DFT results

trigonal Hf2S6Zr in P-3m1 / rev-vdW-DF2 / effective mass of electrons: 0.62 m0
CrMnSb2 in Pnnm / SevenNet-l3i5 (machine-learned potential) / ΔEf: -0.03 eV/atom
trigonal As2Ga3P in P3m1, strained +3.38% in shear between [1-100] and [0001] / GFN1-xTB (tight binding) / energy relative to the unstrained structure: 2.356 meV/atom / stress in shear: 0.976 GPa
orthorhombic Ge2HfTi in Pmma, +2% (001) biaxial strain / DFT (PBEsol) / cell volume per atom: 17.1 Å³ per atom
cubic calcium pyroniobate in Fd-3m / DFT (PBEsol) / cell parameter a: 10.40 Å / ρ: 4.459 g/cc / average nearest-neighbor distance ⟨dNN⟩: 2.047 Å / d_min(Ca–first shell): 2.252 Å / largest Ca–ligand distance in the first coordination shell: 2.252 Å [observed: a = 10.34 Å (diffraction); Ca2Nb2O7 (phase not stated): density = 4.496 g/cm³ (from XRD lattice parameters)]
BrCl2CsPb perovskite in P4/mmm / DFT (PBEsol) (remark: doubtful) / average ε∞: 4.235 / orientationally averaged refractive index in the long-wavelength limit: 2.058
W2PtNi in Pmmm / DFT (PBEsol) / density of states N(E) averaged over approximately EF ± 0.2 eV: 0.747 states/eV per atom / avg. Fermi velocity vF: 3.624 10⁵ m/s
fluorite-type lanthanum dihydride, relaxed from I4/mmm / DFT (PBEsol) / ρ: 5.352 g/cc / average nearest-neighbor distance ⟨dNN⟩: 2.421 Å / cell parameter a: 5.592 Å / shortest distance between lanthanum and a neighbouring atom: 2.421 Å [observed: density = 5.14 g/cm³ (fcc), a = 5.663 Å (fluorite)]
WMoRhCo in Pmmm, at 7.5 GPa / r2SCAN meta-GGA / density of states N(E) averaged over approximately EF ± 0.2 eV: 0.498 states/eV per atom / avg. Fermi velocity vF: 6.411 10⁵ m/s
cubic PtSiV6 in Pm-3, -1.5% (001) biaxial strain / DFT (PBE) / cell volume per atom: 13.2 Å³ per atom
orthorhombic Bi2GaInN8Sc4 in Cmmm / DFT (PBEsol) / ρ: 7.402 g/cc / average nearest-neighbor distance ⟨dNN⟩: 2.242 Å / cell parameter a: 6.601 Å / cell parameter along the b axis: 9.209 Å / length of lattice vector c: 6.602 Å / ⟨d⟩ from the Bi site to its 6 NNs: 2.370 Å
Al3B2P2As3 in R3m, -2% biaxial strain in the (11-20) plane / DFT (PBE) / length of lattice vector c: 45.64 Å / ρ: 3.563 g/cc / average nearest-neighbor distance ⟨dNN⟩: 2.169 Å / d_min(As–first shell): 2.065 Å / largest As–ligand distance in the first coordination shell: 2.443 Å / strain along the (11-20) plane normal: 1.211 %
pyrite-type ruthenium disulfide, +1.5% (001) biaxial strain / r2SCAN meta-GGA / energy relative to the unstrained structure: 9.004 meV/atom / half-trace of the in-plane stress tensor (compression negative): 6.511 GPa
orthorhombic strontium zirconate in Pnma, under uniaxial strain of -3% in the [010] direction / rigid-ion Morse (force field) / cell volume per atom: 13.8 Å³ per atom [observed: unstrained SrZrO3 (Pnma): volume = 13.79 Å³/atom (diffraction)]
MnFeCoNi in Pmmm / DFT (PBE) / ΔEf: -0.01 eV/atom
trigonal lanthanum scandate in P3m1 / DFT-LDA / hole eff. mass (directional harmonic avg.): 1.987 m0